DFT results

Calculations on BaTiO3 [Amm2] (-0.8% uniaxial strain along [100]) with PET-MAD-S 1.6 (machine-learned potential) yield a volume of 13 Å³ per atom. Measurements on unstrained BaTiO3 (Amm2) find a volume of 12.87 Å³/atom (diffraction).
With PET-OMat-S (machine-learned potential), we obtain for Ga2AlSbAs2 [Cm] a bulk modulus of 56 GPa.